First-principles data

HfTiO (P3m1, no. 156) / r2SCAN meta-GGA / V/N: 14 Å³ per atom
Ti5VNiPd (Pmm2), +3% biaxial strain in the (100) plane / r2SCAN meta-GGA / V/N: 16 Å³ per atom
Mg3BN3 (P63/m, no. 176) / PET-OMAD-S (machine-learned potential) / V/N: 10 Å³ per atom; vs expt.: Mg3BN3 (P63/mmc): volume = 12.46 Å³/atom (diffraction)
Ga2SSe2 (Cm, no. 8) / DFT (PBEsol) / V/N: 23 Å³ per atom
HgCd4STe4 (R3m), +1.6% biaxial strain in the (0001) plane / MACE-MPA-0 (machine-learned potential) / V/N: 35 Å³ per atom
CaMg2NP (P4/mmm, no. 123) / DFT-LDA / V/N: 16 Å³ per atom
Hf3S4Te2 (C2/m), -1% biaxial strain in the (100) plane / HSE06+D3(BJ) / V/N: 24 Å³ per atom
FrAg3S2 (C2/m, no. 12) / DFT (PBEsol) / V/N: 31 Å³ per atom
RuAu3 (P-6m2, no. 187) / AM05 / V/N: 16 Å³ per atom
LiBaScAs2 (I-4m2, no. 119) / r2SCAN0 / V/N: 25 Å³ per atom
TiNb2Ru3 (P4/mmm, no. 123) / DFT (PBEsol) / V/N: 15 Å³ per atom
LiBaAlSb2 (I-4m2, no. 119) / DFT (PBEsol) / V/N: 27 Å³ per atom